DFT results

In5B2PSb6 (R3m, #160) / DFT (LDA) / theoretical band gap Eg 0.0 eV
MnNi3 (R-3m) / PBEsol+DMFT / largest persistent d-electron local moment in the paramagnet 3.442 μB / instantaneous d-shell moment (maximum over sites) 3.622 μB
Na3Ag2AuF6 (C2/m, #12) / DFT-PBEsol / arithmetic mean of the Voigt and Reuss shear moduli 10.71 GPa / Young's modulus (Voigt–Reuss–Hill average) 29.52 GPa / ω_max(Γ) of the simulation cell 517.5 cm^-1 / energy relative to the composition-weighted average of NaAgF2 and NaAuF2 in their C2/m forms -10.47 meV per atom / Poisson's ratio (Voigt–Reuss–Hill average) 0.378 / polycrystalline longitudinal sound velocity 3.148 km s⁻¹
Sr4N2HBr (R-3m, #166) / DFT-HSE06 (remark: doubtful: it includes the strain energy of another functional's geometry) / formation energy -1.0 eV per atom
ordered Hf0.5Ti0.5SnC2 (P3m1, #156) / DFT-HSE06 / theoretical band gap Eg 1.8 eV
SrLaPt2Zn2 (P-3m1, #164) / MACE-MPA-0 (machine-learned potential) (remark: without LO-TO splitting) / highest-frequency Γ mode without LO–TO splitting 173 cm^-1
BeCu2SnTe4 (I-4, #82) / optB86b-vdW / volume per atom 27 A^3/atom
2H-gallium antimonide / DFT-r2SCAN / average lattice thermal conductivity at 300 K 30.54 W/m·K / lattice contribution to the thermal conductivity normal to the c axis at 300 K 31.05 W/m·K / lattice thermal conductivity κL along c at 300 K 29.53 W/m·K / directionally averaged lattice thermal conductivity at 300 K without isotope scattering 31.20 W/m·K; vs expt.: GaSb (F-43m): thermal conductivity 40 W/(m K) (300 K); GaSb (zincblende, F-43m): thermal conductivity 33 W/(m K) (298 K)
SrInGeH (P3m1, #156) / LAK / hole effective mass mh* harmonically averaged over directions 0.155 mₑ
CaMgC3 (Pmn2_1, #31) / PBEsol+D3(BJ) / CBM effective mass 0.58 mₑ
CaCu4As2 (R-3m, #166) / HISS / volume per atom 16 A^3/atom
wolframite nickel tungstate / r²SCAN+rVV10 (remark: not the ground state) / volume per atom 10 A^3/atom; vs expt.: volume 10.65 Å³/atom (diffraction)
BaSeBr (Immm, #71), under uniaxial strain of -4.5% in the [010] direction, other dimensions fixed / SevenNet-0 (machine-learned potential) / strain energy Es 7.690 meV per atom / applied uniaxial stress (σ > 0 for tension) -1.539 GPa
SnHfSiGeO7 (P1, #1) / r²SCAN+D3(BJ)-ATM / hole effective mass mh* harmonically averaged over directions 2.033 mₑ / ω_max(Γ) of the simulation cell 958.0 cm^-1
1T-vanadium disulfide, under +2.25% shear between [11-20] and [0001] / optB86b-vdW / density of states N(E) averaged over approximately EF ± 0.2 eV 0.621 states/eV per atom / Fermi-surface average of vF 2.897 10⁵ m/s / spin polarization near EF 6.35 % / maximum local spin moment 0.555 μB
PbMg4Se5 (Imm2, #44) / DFT (LDA) (remark: doubtful) / hole effective mass mh* harmonically averaged over directions 2.182 mₑ